According to DFT (PBEsol), a (001) film of CeTe (about 12 Å thick) has a total magnetic moment per atom of 0.52 μB/atom. At the LDA (VWN) level, the (111) surface plane of L12 Pd₃Fe (6.6 Å thick film) shows a total magnetic moment per atom of 1.03 μB/atom. At the DFT (PBE) level, güggenite (MgCu₂O₃) shows a total magnetic moment per atom of 0.01 μB/atom. At the DFT (LDA) level, the (100) surface plane of C38-type manganese aluminum germanide (5.8 Å thick film) shows a total magnetic moment per atom of 0.85 μB/atom. At the rVV10 level, a (0001) film of CoCu₂ (approx. thickness: 13 Å, orientation: {111} (parent cubic basis), substitution: Au for outermost Cu) shows a total magnetic moment per atom of 0.54 μB/atom. At the DFT (PBE) level, AsVO4 [Cmcm] shows a total magnetic moment per atom of 0.33 μB/atom. At the DFT (PBEsol) level, a (100) film of Li₂VAlO₄ (thickness ≈ 10 Å, indices referred to the ordered cell, Co substituted for the outermost V) shows a total magnetic moment per atom of 0.25 μB/atom. According to DFT (PBE), the (112̄0) surface plane of hexagonal manganese bismuthide [P6₃/mmc, no. 194] (6.5 Å thick film) has a total magnetic moment per atom of 1.81 μB/atom. According to DFT (PBEsol), the (111) surface of L12 Pt3Fe [Pm-3m] (8.9 Å film) (remark: not the ground state; doubtful) has a total magnetic moment per atom of 1.01 μB/atom. At the DFT (PBE) level, a sheet of CrOBr shows a total magnetic moment per atom of 1.00 μB/atom. At the DFT (PBEsol) level, GdCo5 [P6/mmm] shows a total magnetic moment per atom of 2.30 μB/atom. Experimentally, it has a saturation moment per atom of 0.2 μB. According to DFT (PBEsol), orthorhombic Cs₃VCr₂F₁₂ [Amm2, no. 38] has a total magnetic moment per atom of 0.44 μB/atom. According to DFT (PBEsol), Co [Fm-3m] has a total magnetic moment per atom of 1.63 μB/atom. In experiments on it, the saturation moment per atom is 1.7 μB (fcc, bulk phase value). According to DFT (PBEsol), the (110) surface plane of cubic CoFe [Pm3̄m, no. 221] (9.9 Å thick film) has a total magnetic moment per atom of 2.21 μB/atom. According to DFT (r2SCAN), cubic Co₂AlO₄ [Fd3̄m, no. 227] has a total magnetic moment per atom of 1.00 μB/atom. According to DFT (r2SCAN), the (001) surface plane of orthorhombic MoFe₂B₄ [Immm, no. 71] (18.8 Å thick film) has a total magnetic moment per atom of 0.37 μB/atom. At the DFT (r2SCAN) level, TiIn3O6 [R3] shows a total magnetic moment per atom of 0.06 μB/atom. According to DFT (r2SCAN), hexagonal TiCoGe [P6̄2m, no. 189] has a total magnetic moment per atom of 0.21 μB/atom. According to DFT (PBEsol), the (110) surface plane of orthorhombic Fe₂CoAu [Pmmm, no. 47] (6.4 Å thick film) has a total magnetic moment per atom of 1.80 μB/atom. At the LDA+U level, rhombohedral GeCrTe₃ [R3̄, no. 148] shows a total magnetic moment per atom of 0.60 μB/atom. Experiment gives GeCrTe3 (R-3) a net moment of 0.6 μB/atom (roughly, at 2 K, by SQUID magnetometry, on a single crystal). According to DFT (PBE), the (100) surface plane of β-manganese(IV) oxide [P4₂/mnm, no. 136] (6.7 Å thick film) (remark: not the ground state) has a total magnetic moment per atom of 1.00 μB/atom. According to BLYP, MnZn [Pm-3m] has a total magnetic moment per atom of 1.37 μB/atom. According to PW91, the (110) surface plane of L21 Ni₂MnIn (4.3 Å thick film) has a total magnetic moment per atom of 1.14 μB/atom. According to vdW-DF-cx, the (010) surface plane of monoclinic Co₂AgCu [Cm, no. 8] (5.2 Å thick film) has a total magnetic moment per atom of 0.85 μB/atom. At the HSEsol level, the (001) surface plane of wolframite nickel tungsten oxide (9.8 Å thick film) (remark: not the ground state) shows a total magnetic moment per atom of 0.33 μB/atom. According to DFT (LDA), monoclinic FeNi₂B₃ [C2/m, no. 12] has a total magnetic moment per atom of 0.12 μB/atom. According to vdW-DF, a (100) film of CoCuAl (about 7 Å thick, with Sn for the outermost Al) has a total magnetic moment per atom of 0.14 μB/atom. According to RPBE, Ti3InO6 [R3] has a total magnetic moment per atom of 0.30 μB/atom. According to DFT (LDA), the (11-20) surface of NiAs-type CrTe [P63/mmc] (4.0 Å film) has a total magnetic moment per atom of 1.57 μB/atom. At the PW91 level, a sheet of Ta₃CrTe₄Se₄ (remark: not the ground state) shows a total magnetic moment per atom of 0.19 μB/atom. At the DFT (PBEsol) level, a (11-20) film of NiCu (about 7 Å thick ({110} on the underlying cubic axes), with Ag for the outermost Cu) shows a total magnetic moment per atom of 0.19 μB/atom. At the DFT (r2SCAN) level, monoclinic Co₆Ni₂SiGe₃ [Pm, no. 6] shows a total magnetic moment per atom of 0.42 μB/atom.